First-principles data

LAK predicts that GeO8Zr3 (P-43m) has an effective mass of electrons of 2.46 mₑ.

In the lab, BiSbSe2Te (alloy, R-3m) shows a band gap of 0.16 eV (300 K, onset of infrared transmittance). GW (G0W0 from PBE) predicts that BiSbSe2Te (R3m) (remark: doubtful: the gap is so narrow that the bands may be crossed or inverted) has a computed E_gap of 0.08 eV.

PET-OMat-S (machine-learned potential) predicts that the aluminum germanide Al3Ge2 (P4/mbm) has a formation energy per atom of 0.17 eV per atom.

SevenNet-l3i5 (machine-learned potential) predicts that Ge2O8PbSi (P3) has a formation energy per atom of -1.59 eV per atom.